Simulation summary

Calculations on Cu3AsS4 [I-42m] (at 1.5 GPa) with HSE yield a theoretical band-gap energy of 0.83 eV. Experiment gives Cu3AsS4 (I-42m) at ambient pressure a band gap of 1.2 eV.